{"formula": "InLiO(1 1 0)", "sg": "P4/mmm", "case": "d_slab = 4.3 Å", "xc": "GGA-PBE", "work function [eV]": 3.74}
{"formula": "AgIn(11-20)", "sg": "P3m1", "case": "d_slab = 8.2 Å", "xc": "GGA-PBE", "work function [eV]": 3.92}
{"formula": "beta-ZrSi(0 1 0)", "case": "d_slab = 14.8 Å", "xc": "GGA-PBE", "work function [eV]": 3.18}
{"formula": "ordered Hf0.5Zr0.5Se1.5Te0.5", "sg": "Pm", "case": "2D sheet, number of layers: 2", "xc": "GGA-PBE", "work function [eV]": 4.95}
{"formula": "KFeSe2(0 0 1)", "sg": "C2/c", "case": "d_slab = 5.2 Å", "xc": "LDA", "remark": "not the ground state; doubtful", "work function [eV]": 4.77}
{"formula": "WC", "case": "thin film exposing the (11-20) face, t ≈ 9 Å, outermost C atoms replaced with P", "xc": "r²SCAN", "work function [eV]": 5.11}
{"formula": "CoPdNi(1 0 0)", "sg": "I4mm", "case": "d_slab = 5.3 Å", "xc": "GGA-PBE", "work function [eV]": 4.57}
{"formula": "VSi2", "case": "thin film exposing the (0001) face, t ≈ 10 Å, outermost V atoms replaced with Ta", "xc": "LDA", "remark": "doubtful", "work function [eV]": 4.17}
{"formula": "Cu2AlN2I(1 0 0)", "sg": "I-4m2", "case": "d_slab = 3.8 Å", "xc": "GGA-PBE", "work function [eV]": 5.18}
{"formula": "CuSn4(1 1 0)", "sg": "Ccce", "case": "d_slab = 11.4 Å", "xc": "GGA-PBE", "work function [eV]": 4.14}
{"formula": "Re2AlB2(1 1 0)", "sg": "Cmmm", "case": "d_slab = 8.8 Å", "xc": "GGA-PBE", "work function [eV]": 4.81}
{"formula": "MoPt2-type VPt2", "sg": "Immm", "case": "(001) surface, 8.4 Å film", "xc": "rev-vdW-DF2", "work function [eV]": 5.41}
{"formula": "PtNiSi2", "sg": "Pmn21", "case": "(010) surface, 5.4 Å film", "xc": "GGA-PBEsol", "work function [eV]": 5.07}
{"formula": "Y2PtZn(1 1 0)", "sg": "P4/mmm", "case": "d_slab = 7.5 Å", "xc": "r²SCAN", "work function [eV]": 3.43}
{"formula": "orthorhombic IrSi(1 0 0)", "case": "d_slab = 16.7 Å", "xc": "r2SCAN+SOC", "work function [eV]": 5.07, "measured": "IrSi (Pnma): work function 5.08 eV (photoemission in UHV)"}
{"formula": "Ru2P(1 1 1)", "sg": "Fm-3m", "case": "d_slab = 9.5 Å", "xc": "r2SCAN+rVV10", "work function [eV]": 4.89}
{"formula": "CrFeSb2", "sg": "P-3m1", "case": "(10-10) surface, 6.8 Å film", "xc": "GGA-PBEsol", "work function [eV]": 4.62}
{"formula": "CoPtAl2", "sg": "Pmc21", "case": "(010) surface, 15.5 Å film", "xc": "LDA", "work function [eV]": 5.08}
{"formula": "NiS2(0 0 1)", "sg": "Pnma", "case": "d_slab = 8.3 Å", "xc": "GGA-PBE", "work function [eV]": 5.08}
{"formula": "PdNiSi", "sg": "P-62m", "case": "(10-10) surface, 15.8 Å film", "xc": "GGA-PBEsol", "work function [eV]": 4.81}
{"formula": "monoclinic MoTe2", "case": "2D sheet, 1 ML", "xc": "LDA", "work function [eV]": 4.70, "measured": "MoTe2 (1T' (monoclinic), P21/m): work function 4.5 eV (film, UPS)"}
{"formula": "ordered Zr0.5Ti0.5Te1.25Se0.75", "case": "2D sheet", "xc": "r²SCAN", "work function [eV]": 5.04}
{"formula": "AlCu(11-20)", "sg": "R-3m", "case": "d_slab = 7.0 Å", "xc": "LDA", "work function [eV]": 4.46}
{"formula": "CuAl3(1 1 1)", "sg": "Pm-3m", "case": "d_slab = 6.7 Å", "xc": "GGA-PBEsol", "remark": "doubtful", "work function [eV]": 4.14}